SrPbO3 (Pnma): theory against experiment

Formation energy: calculated: PBE -1.708 eV/atom; r²SCAN+rVV10 -1.906 eV/atom | lab: -949.4 kJ/mol, or -1.968 eV/atom (formation enthalpy, powder, 298.15 K, isoperibol solution calorimetry in 6M HCl)
Volume: calculated: r²SCAN+rVV10 15.69 Å³/atom; PBE 15.34 Å³/atom | lab: 14.54 Å³/atom (diffraction)
Density: calculated: PBE 7.42 g/cm³; r²SCAN+rVV10 7.26 g/cm³ | lab: 7.828 g/cm³ (perovskite, from unit-cell volume); 7.79 g/cm³ (orthorhombic distorted perovskite)
Band gap: calculated: r²SCAN+rVV10 1.45 eV; PBE 0.79 eV; HSE06 2.43 eV | lab: 1.76 eV (optical)